MnPdGe [P-62m] by DFT-PBE => formation energy per atom -0.27 eV/atom
Ga6As2PSb3 [P31m] by DFT-r2SCAN => calculated electronic band gap 0.00 eV
BiIn2GaSe6 [R3], +5.4% shear strain between [11-20] and [0001] by DFT-PBE (remark: doubtful) => hole effective mass (harmonic mean over directions) 0.582 m_e
ordered CdSe0.5Te0.5 [P4/mmm], on the lattice of Sn2SeTe by DFT-PBEsol => DOS within ~0.2 eV of EF 0.480 states/eV per atom, mean Fermi velocity ⟨vF⟩ 3.959 10⁵ m/s
NbTaCSi [R3m], on the lattice of ZrTaCSi by vdW-DF => DOS within ~0.2 eV of EF 0.693 states/eV per atom, mean Fermi velocity ⟨vF⟩ 4.814 10⁵ m/s
GeTe, nanosheet, +3% biaxial strain in its plane by DFT-PBEsol => ionization potential (IP) 4.48 eV
TiWO5 [Pmn21] by DFT-PBEsol => cell parameter a 3.792 Å, lattice parameter b 3.852 Å, lattice parameter c 12.56 Å, mass per unit volume 5.644 g/cm³, average distance from each atom to its closest neighbor 1.814 Å, shortest center-to-vertex distance in the O coordination polyhedron 1.705 Å
Zr6TiN7 [R-3m] by DFT (LDA) => formation energy per atom -2.17 eV/atom
CdZn5Se3Te3 [P3m1] by DFT-PBEsol => mean atomic volume 26.0 Å³ per atom
ordered Ge2.5Si0.5N4 [R-3m], -2.4% uniaxial strain along [1-100] by DFT-r2SCAN (remark: doubtful) => hole effective mass (harmonic mean over directions) 0.778 m_e
YTaO4 [P-4m2] by SevenNet-0 (machine-learned potential) => formation energy per atom -3.06 eV/atom [experiment: YTaO4 (M' monoclinic, P2/c): formation enthalpy -2067 kJ/mol (powder, 298 K, oxide melt solution calorimetry with literature oxide enthalpies)]
MnO [R-3m] by DFT-HSE06 => calculated electronic band gap 2.90 eV [experiment: MnO (Fm-3m): band gap 4.1 eV (powder, O K-edge x-ray emission and absorption)]
PdCo3Ge2Si2 [Pm] by DFT-PBE => first-shell ⟨d⟩ at the Co site 2.544 Å
Ba2ZrTiO6 [Fm-3m] by optB88-vdW => mean atomic volume 13.9 Å³ per atom
ZnO, nanosheet by PBE+D3 => ionization potential (IP) 4.15 eV
Ge5SSe4 [R-3m] by PET-OMat-S (machine-learned potential) => mean atomic volume 22.2 Å³ per atom
Ca2TiRuO6 [P4/mmm] by DFT-PBE => mean atomic volume 11.8 Å³ per atom
Li4AgF5 [C2/m] by DFT-PBE => calculated electronic band gap 2.76 eV
InGa2AlAs4 [R3m], -3% uniaxial strain along [0001], other dimensions held by GFN1-xTB (tight binding) => strain energy 6.987 meV per atom, uniaxial stress σ (positive in tension) -3.216 GPa
CdB2CGe [Ima2], at 9 GPa by PET-MAD-S 1.6 (machine-learned potential) => mean atomic volume 12.5 Å³ per atom
TaNbO5 [P2/m], -1.5% biaxial strain in the (001) plane by DFT-PBEsol => distance from O to its farthest first-shell neighbor 2.110 Å, strain perpendicular to the (001) plane 1.874 %
AuMn2TiO4 [Pmmm] by DFT-PBE => net spin moment 1.17 μB/atom
Heusler TiFe2Sn [Fm-3m], -1.5% biaxial strain in the (001) plane, other dimensions held by DFT-PBEsol (remark: doubtful) => DOS within ~0.2 eV of EF 0.129 states/eV per atom
CoFe [R-3m] by rSCAN (remark: doubtful: it relaxed to a cell whose proportions differ from the given one's by over 8%) => formation energy per atom 0.00 eV/atom